With r2SCAN, we obtain for monoclinic FeKN₂ (space group C2/c, monoclinic) a B0 of 34 GPa.
With PET-MAD, harmonic (on a structure that the potential relaxed and DFT didn't), we obtain for LiPd2GaO6 (space group C2/m) a lowest zone-center optical phonon frequency (MLIP, imaginary shown as negative) of 115 cm^-1, a maximum phonon frequency at Γ from a machine-learned interatomic potential (no NAC) of 576 cm^-1, a minimum phonon frequency over cell-doubling q-points with a machine-learned interatomic potential (negative values denote imaginary frequencies) of 38 cm^-1, a largest imaginary phonon frequency from a machine-learning potential (given as negative, 0 if none) of 0 cm^-1, an upper limit of the phonon spectrum predicted by an ML potential of 613 cm^-1 and an average phonon frequency from a machine-learning interatomic potential of 377 cm^-1.
With r2SCAN+rVV10, we obtain for hexagonal At₆Fr₂Te (space group P6₃mc, hexagonal) an E_form of -0.76 eV/atom.
With BEEF-vdW, we obtain for tetragonal AgLi₃Mn₂S₄ (space group I4̄, tetragonal) an E_form of -0.89 eV/atom.
Calculations on tetragonal Cu₁₃Se₁₆Ti₅ (space group I4̄, tetragonal) with r2SCAN+rVV10 (remark: the magnetic order is undecided) yield a largest local moment of 0.78 Bohr magnetons, a μ0M of 0.02 T and a lowest energy among non-FM spin configurations, referenced to FM of 0.0 meV per magnetic atom.
Calculations on rhombohedral Ga₂H₈KLi (space group R3̄, rhombohedral) with r2SCAN yield a density of 2.08 g/cm³, a ΔE vs. competing phases of 11 meV atom⁻¹ and a cohesion energy of 2.43 eV/atom.
Calculations on monoclinic AlCl₆Fr₃ (space group P2₁/m, monoclinic) with r2SCAN+rVV10 yield a net spin moment of 0.00 μ_B/atom.
Calculations on tetragonal MgNaSb (space group P4/nmm, tetragonal) with HSE06 yield a computed E_gap of 1.55 eV.
With r2SCAN, we obtain for orthorhombic B₅Be₂GdO₁₁ (space group Pna2₁, orthorhombic) (remark: the magnetic order is undecided) a largest local moment of 6.88 Bohr magnetons and a μ0M of 0.44 T.
With r2SCAN, we obtain for Ca3AgRuO6 (space group C2/c) a largest local moment of 1.54 Bohr magnetons, a μ0M of 0.00 T and a lowest energy among non-FM spin configurations, referenced to FM of -16 meV per magnetic atom.
Calculations on monoclinic Cu₂NiO₃ (space group C2/c, monoclinic) with r2SCAN yield a largest local moment of 1.54 Bohr magnetons and a μ0M of 0.00 T.
With r2SCAN+U+rVV10, we obtain for CoO(OH)2 (space group P212121) an atomic volume of 7.0 A^3/atom.
Calculations on tetragonal BrCl₂MgTl (space group P4/mbm, tetragonal) with r2SCAN+rVV10 yield a density of 4.97 g/cm³, a ΔE vs. competing phases of 26 meV atom⁻¹ and a cohesion energy of 3.35 eV/atom.
Calculations on HgMo6Se8 (space group R-3) with r2SCAN (remark: the magnetic order is undecided) yield a net spin moment of 0.11 μ_B/atom.
Calculations on CsMnSbSe4 (space group I-4) with r2SCAN yield a density of 4.19 g/cm³ and a cohesion energy of 3.09 eV/atom.
With PBEsol+DMFT at 600 K, paramagnetic, we obtain for orthorhombic TiOF (titanium(III) oxyfluoride) (space group Pmn2₁, orthorhombic) (double counting: following, kelvin: 600) a DMFT bandgap Eg in the PM phase of 1.7 eV, a largest long-lived local moment along one axis in paramagnetic DMFT of 1.0 Bohr magnetons and a largest equal-time local moment ⟨m_z²⟩^(1/2) from dynamical mean-field theory (DMFT) of 1.30 Bohr magnetons.
When Fe2B (CuAl2 type, I4/mcm) is measured, the saturation moment per atom is 1.27 μB. Calculations on orthorhombic Fe₂B (diiron boride) (space group Pnnm, orthorhombic) with PBE yield a net spin moment of 1.25 μ_B/atom.
With r2SCAN+rVV10, we obtain for PbZnTeO6 (space group P42nm) a computed E_gap of 0.56 eV.
Calculations on hexagonal AsGeLi₅Zn (space group P6̄m2, hexagonal) (no spin) with r2SCAN yield an atomic volume of 16.0 A^3/atom.
With PBE, we obtain for NbIrSi (space group Pnma) an E_form of -0.86 eV/atom.
With HSE06, we obtain for trigonal As₄Be₄CdMg (space group P3̄m1, trigonal) a computed E_gap of 0.22 eV.
Calculations on Ni12Fe11TiO32 (space group R32) with a Pourbaix diagram (r2SCAN+U, with tabulated energies of ions and oxides) yield a max. dissolved or volatilized atom fraction (O and H not counted, pH 14, E = 0.6 to 1.5 V) of 27 %, a volume of oxygen-bearing solid products relative to the original volume at the maximum Pourbaix decomposition energy (pH 14, 0.6 to 1.5 V) of 0.8 and a largest thermodynamic driving force for aqueous decomposition at pH 14 over the 0.6 to 1.5 V potential window of 0.05 eV/atom.
With PBE, we obtain for triclinic Cr₃RhS₆ (space group P1̄, triclinic) a net spin moment of 0.00 μ_B/atom.
Calculations on KCrF3 (space group P3121) with r2SCAN+U yield a computed minimum direct band gap of 1.51 eV.
Calculations on Ba2YUO6 (space group Fm-3m) with r2SCAN (remark: the magnetic order is undecided) yield a largest local moment of 0.88 Bohr magnetons, a μ0M of 0.00 T and a lowest energy among non-FM spin configurations, referenced to FM of 0.0 meV per magnetic atom.
As measured, ZnCr2Se4 (Fd-3m) has a density of 5.55 g/cm³ (spinel, X-ray). Calculations on ZnCr2Se4 (space group Fd-3m) with PBE yield a density of 5.43 g/cm³, a ΔE vs. competing phases of -11 meV atom⁻¹ and a cohesion energy of 3.42 eV/atom.
Experimentally, NaSbS2 (P-1) has a volume of 23.95 Å³/atom (diffraction). With PBE, we obtain for α-sodium antimony disulfide an atomic volume of 24.8 A^3/atom.
Calculations on tetragonal BiYZr (space group I4/mmm, tetragonal) with r2SCAN yield a net spin moment of 0.16 μ_B/atom.
With r2SCAN, we obtain for SrCu2Sn2 (space group C2/m) an E_form of -0.38 eV/atom.
Experimentally, Mn0.5Zn0.5F2 (alloy, rutile, P42/mnm) has a Curie-Weiss temperature of -49.5 K (Curie-Weiss fit 76-295 K, magnetic susceptibility). With r2SCAN+U fit to orders, we obtain for tetragonal F₄MnZn (space group I4₁md, tetragonal) (transition: Néel) a T_N^MF (total-energy mapping) of 32 K, a Weiss constant from a fit to ordered spin states of -38 K, a spin-wave bandwidth (total-energy mapping method) of 3 meV and a magnon velocity from energy mapping of 1.2 km/s.
With r2SCAN, we obtain for RbEuO2 (space group R-3m) an E_form of -2.51 eV/atom.
With r2SCAN+rVV10, we obtain for monoclinic Au₂Cu₃Na₅O₁₀ (space group C2/m, monoclinic) a B0 of 79 GPa.